1. NbWO4 [Cmmm], +0.75% uniaxial strain along [001]: PET-OMAD-S (machine-learned potential) V/N 11.4 Å^3/atom
2. HfZr$_{3}$O$_{8}$ [#25], under uniaxial strain of +1.5% in the [100] direction, other dimensions fixed: SevenNet-l3i5 (machine-learned potential) elastic strain energy 2.669 meV atom⁻¹, longitudinal stress in uniaxial tension (+) or compression (−) 4.841 GPa
3. MgBe2As2 [P-3m1]: PBEsol+D3 single-crystal elastic constant C33 151.2 GPa, single-crystal elastic constant C44 26.14 GPa, Poisson's ratio (Voigt–Reuss–Hill average) 0.248, v$_{L}$ (polycrystal) 5.472 km/s, v$_{t}$ (polycrystal) 3.165 km/s, Debye temperature Θ$_{D}$ from the average sound velocity 421.0 K
4. VMo4 [Fmmm], -4.5% uniaxial strain along [100]: vdW-DF-cx density of states within about 0.2 eV of the Fermi energy 0.601 states/eV per atom
5. Ti$_{2}$HfPb$_{3}$O$_{9}$ [#164], (10$\bar{1}$0) plane strained biaxially by -3%, remaining dimensions unchanged: PBE mean in-plane normal stress in the tension-positive convention -10.96 GPa
6. TiSnBa$_{2}$O$_{6}$ [#38], under uniaxial strain of +3% in the [010] direction: WC calculated E$_{g}$ (direct) 2.511 eV
7. CoAgO$_{2}$ [#186]: BLYP V/N 11.5 Å^3/atom
8. Ta$_{2}$O$_{5}$ [#59]: HSE06@PBE calculated E$_{g}$ (direct) 4.552 eV [observed: Ta2O5 (Amm2): band gap 4.0 eV (powder, diffuse reflectance)]
9. γ-CuTi, 4 GPa: PBEsol lattice parameter a 3.049 Å, lattice parameter c 5.798 Å, ρ 6.866 g/cm³, average nearest-neighbor distance ⟨d$_{NN}$⟩ 2.544 Å, shortest Ti–neighbor distance in the first coordination shell 2.584 Å, d$_{max}$ from Ti to its first coordination shell 3.101 Å [observed: CuTi (θ-CuTi, P4/nmm) at ambient pressure: a = 3.118, c = 5.921 Å; CuTi (amorphous) at ambient pressure: density 6.25 g/cm³]
10. InS, 2D form, in-plane strain: +2.4%, biaxial: PBE+D3 ionization potential (IP) 6.13 eV
11. CrSe [#194]: HSEsol calculated band gap 0.00 eV
12. CoVSi [#62], +3% equibiaxial strain in (001): PBEsol lattice parameter a 6.068 Å, b 3.625 Å, lattice parameter c 6.607 Å, ρ 6.304 g/cm³, average nearest-neighbor distance ⟨d$_{NN}$⟩ 2.329 Å, shortest Co–neighbor distance in the first coordination shell 2.243 Å [observed: CoVSi (Pnma): a = 5.941 Å (powder, Guinier X-ray diffraction, on the paper's own axes)]
13. AuPAsI [Pmm2]: PBEsol (remark: doubtful) lattice parameter c 6.110 Å
14. InTe [Pnnm]: PBEsol frequency of the lowest Γ-point optical mode (negative values denote imaginary frequencies) 30.76 cm^-1
15. BaSnTi2O6 [P4/mmm]: PBEsol (remark: doubtful) m$_{h}$* (harmonic average over directions) 0.836 mₑ
16. In$_{2}$FeS$_{4}$ [#227]: r2SCAN density of states within about 0.4 eV of the Fermi energy 0.333 states/eV per atom, spin polarization near the Fermi level -99.97 %, highest spin magnetic moment among all atomic sites 3.345 μ_B
17. BaO [#129]: LDA V/N 19.2 Å^3/atom
18. MoWV$_{2}$S$_{8}$ [#187], -0.75% equibiaxial strain in (0001): rev-vdW-DF2 density of states within about 0.4 eV of the Fermi energy 0.333 states/eV per atom, spin polarization near the Fermi level -13.39 %, highest spin magnetic moment among all atomic sites 0.604 μ_B, elastic strain energy 1.749 meV atom⁻¹, mean in-plane normal stress in the tension-positive convention -1.907 GPa
19. SiGe [#194], under uniaxial strain of +1.2% in the [11$\bar{2}$0] direction: PBEsol (remark: doubtful: the gap is so narrow that the bands may be inverted) effective mass of electrons 0.18 mₑ
20. beta-BiI: LDA effective mass of electrons 0.13 mₑ [observed: electron mass 0.15 m_e (2.6e+18 carriers per cm³, in the basal plane, Shubnikov-de Haas cyclotron mass)]
21. GeSb$_{2}$Se$_{4}$, 2D form: HSE06 (remark: doubtful) ionization potential (IP) 5.03 eV
22. GeSiO$_{4}$ [#109], under uniaxial strain of -1% in the [110] direction: PBEsol effective mass of electrons 0.34 mₑ
23. AgAuMg$_{6}$ [#123]: PET-OMat-S (machine-learned potential) bulk modulus B 49 GPa
24. SnGeSi2O8 [C2]: PBEsol v$_{t}$ (polycrystal) 2.522 km/s, Debye temperature Θ$_{D}$ from the average sound velocity 327.1 K
25. KBiCl4, sheet: r2SCAN calculated band gap 3.08 eV
26. CSi$_{7}$ [#38]: PBEsol v$_{t}$ (polycrystal) 4.982 km/s, Debye temperature Θ$_{D}$ from the average sound velocity 636.5 K
27. PbInLi$_{2}$ [#225], (001) plane strained biaxially by +3%, remaining dimensions unchanged: PBEsol (remark: doubtful: the k-mesh, or the interpolation on it, may be too coarse) density of states within about 0.2 eV of the Fermi energy 0.381 states/eV per atom, mean Fermi velocity ⟨v$_{F}$⟩ 10.67 10⁵ m/s
28. zinc blende SnSi, -3% equibiaxial strain in (111): GFN1-xTB (tight binding) frequency of the lowest Γ-point optical mode (negative values denote imaginary frequencies) 373.4 cm^-1
29. HfSnS4 [P-3m1], +0.8% uniaxial strain along [11-20]: PET-OMAD-S+D3(BJ) (machine-learned potential) elastic strain energy 0.516 meV atom⁻¹, longitudinal stress in uniaxial tension (+) or compression (−) 0.988 GPa
30. α-Si3N4 [P31c], +1% uniaxial strain along [1-100]: PBEsol average transverse strain -0.242 %
31. Ti$_{2}$Te$_{3}$ [#163]: r2SCAN (remark: doubtful: it includes the strain energy of another functional's geometry) heat of formation -0.83 eV/atom
32. orthorhombic TiNiSi [Pnma], +1.5% biaxial strain in the (001) plane: WC calculated band gap 0.00 eV